Computed values

Task: estimate the HSE result for SrMgCdN2 in I4mm.
Answer: formation energy -0.09 eV atom⁻¹

Q: What does r²SCAN give for Al4SbAs3 in P-43m?
A: The average lattice thermal conductivity at 300 K is 54.44 W/(m·K) and the average lattice thermal conductivity of the isotopically pure crystal at 300 K is 55.44 W/(m·K).

Q: What does PET-OMAD-S (machine-learned potential) give for NbIrCo in P6_3/mmc (at 8 GPa) (remark: without LO-TO splitting)?
A: The ω_max(Γ) is 269 cm-1.

Task: estimate the r²SCAN result for Lu2BiAsO8 in C2 (-1.2% biaxial strain in the (001) plane).
Answer: lattice strain perpendicular to the (001) planes 1.075 %

Task: estimate the MACE-MPA-0 (machine-learned potential) result for LaPdGe2Si in I4mm.
Answer: B_0 91 GPa

Q: What does optB88-vdW give for SrAgCuZn in R3m?
A: The volume is 22.9 Å³ per atom.

Task: estimate the GGA-PBEsol result for BaSrLa2Pt8 in Immm (on the lattice of BaSrLa2Au8) (remark: without LO-TO splitting).
Answer: ω_max(Γ) 129 cm-1

Task: estimate the r²SCAN result for KCdYF6 in P312.
Answer: calculated electronic band gap 5.87 eV

Q: What does N12 give for Sb4Al4NAs7 in R3m?
A: The calculated electronic band gap is 0.00 eV.

Task: estimate the HISS result for BaPtAu4 in Cmmm (remark: without LO-TO splitting).
Answer: ω_max(Γ) 171 cm-1

Q: What does DD-RSH-CAM give for La2S2HF in P-6m2?
A: The calculated electronic band gap is 3.26 eV.

Task: estimate the PET-OMat-S (machine-learned potential) result for Li3RhO4 in Cmmm (+2% biaxial strain in the (010) plane).
Answer: highest Gamma-point phonon wavenumber of the calculated cell 627.3 cm-1, energy relative to the unstrained structure 3.513 meV/atom and direction-averaged in-plane stress σ_ip (positive for tension) 2.939 GPa

Q: What does PET-OMAD-S (machine-learned potential) give for TaWTi2C4 in R3m?
A: The Hill-averaged shear modulus G_H is 162.2 GPa, the isotropic Young's modulus in the Voigt–Reuss–Hill (VRH) scheme is 407.5 GPa, the stiffness matrix element C11 is 485.6 GPa, the stiffness matrix element C12 is 152.8 GPa, the stiffness matrix element C13 is 195.5 GPa and the stiffness matrix element C33 is 445.6 GPa.

Q: What does HSE give for Ca2TaN3 in C2/c?
A: The calculated electronic band gap is 2.27 eV.

Task: estimate the DFT-LDA result for boron arsenide in P6_3/mmc.
Answer: volume 12.0 Å³ per atom
Experimentally, BAs (F-43m) has a volume of 13.63 Å³/atom (diffraction).

Q: What does GGA-PBEsol give for CaLuZn in I4mm?
A: The lowest zone-centre optic mode frequency (negative when imaginary) is 113.0 cm-1, the phonon-limited in-plane resistivity ρ_ab at 300 K is 46.47 μΩ·cm, the phonon-limited resistivity along the c axis at 300 K is 47.65 μΩ·cm, the total EPC strength λ is 0.351 and the mean free path l_e of conduction electrons at 300 K is 4.106 nm.

Q: What does PET-OMAD-S (machine-learned potential) give for SrAuCuSi2 in I-4m2?
A: The stiffness matrix element C44 is 62.72 GPa, the Voigt-Reuss-Hill Poisson ratio ν_VRH is 0.260, the longitudinal wave velocity of the polycrystalline aggregate is 4.647 km/s, the isotropic aggregate V_S is 2.645 km/s and the Debye temperature derived from elastic moduli is 333.5 K.

Q: What does GGA-PBEsol give for LaScIn2O6 in R-3 (+0.8% uniaxial strain along [11-20])?
A: The lowest zone-centre optic mode frequency (negative when imaginary) is 104.1 cm-1, the average high-frequency dielectric constant is 4.263 and the isotropically averaged refractive index n(λ → ∞) is 2.065.

Task: estimate the r²SCAN+D3(BJ) result for HfNb2S6 in P-31m.
Answer: volume 20.1 Å³ per atom

Q: What does MACE-MPA-0 (machine-learned potential) give for Cs2V2TeSSe4 in P1?
A: The B_0 is 10 GPa.

Q: What does HSE give for hexagonal zinc telluride in P6_3mc (+1.5% uniaxial strain along [0001])?
A: The calculated E_g (direct) is 2.156 eV.
In experiments on ZnTe (P63mc), the band gap is 2.3 eV (nanostructure, micro-photoluminescence of single nanowires at room temperature).

Task: estimate the r²SCAN result for Mg2Zn3S5 in I-4m2.
Answer: volume 20.8 Å³ per atom

Task: estimate the SevenNet-0 (machine-learned potential) result for YZn5Sb in P4/mmm.
Answer: volume 20.6 Å³ per atom

Q: What does GGA-PBEsol give for NaICl2 in C2/c (+1% biaxial strain in the (001) plane)?
A: The lowest zone-centre optic mode frequency (negative when imaginary) is 27.64 cm-1.

Task: estimate the SevenNet-l3i5 (machine-learned potential) result for K2HfTeO6 in Fm-3m.
Answer: longitudinal wave velocity of the polycrystalline aggregate 6.978 km/s, isotropic aggregate V_S 4.174 km/s and Debye temperature derived from elastic moduli 582.1 K

Q: What does r²SCAN give for chalcopyrite CuGaS2 in I-42d?
A: The calculated electronic band gap is 1.25 eV.
When it is measured, the band gap is 2.5 eV (10 K, free-exciton photoluminescence).

Task: estimate the GGA-PBEsol result for MgCd2S3 in I-4m2.
Answer: stiffness matrix element C33 71.04 GPa, stiffness matrix element C44 26.10 GPa, Voigt-Reuss-Hill Poisson ratio ν_VRH 0.367, longitudinal wave velocity of the polycrystalline aggregate 4.588 km/s, isotropic aggregate V_S 2.099 km/s and Debye temperature derived from elastic moduli 244.2 K

Task: estimate the GGA-PBEsol result for BaSnS2 in P2_1/m (remark: doubtful).
Answer: average high-frequency dielectric constant 9.300, average lattice thermal conductivity at 300 K 1.038 W/(m·K), average lattice thermal conductivity of the isotopically pure crystal at 300 K 1.041 W/(m·K) and isotropically averaged refractive index n(λ → ∞) 3.050

Q: What does r²SCAN give for dimanganese phosphide in I4/mcm (+2.4% shear strain between [001] and [110])?
A: The DOS near E_F (about ±0.2 eV) is 1.058 states/eV per atom, the energy relative to the unstrained structure is 2.101 meV/atom and the shear stress τ is 2.640 GPa.

Task: estimate the DFT-LDA result for Pb2Nb2O7 in Cmc2_1.
Answer: calculated electronic band gap 2.60 eV

Q: What does MACE-MPA-0 (machine-learned potential) give for WRu2Cu in Cmcm?
A: The B_0 is 284 GPa.

Q: What does optB88-vdW give for Ga2Al2BSb5 in R3m?
A: The DOS near E_F (about ±0.2 eV) is 0.033 states/eV per atom.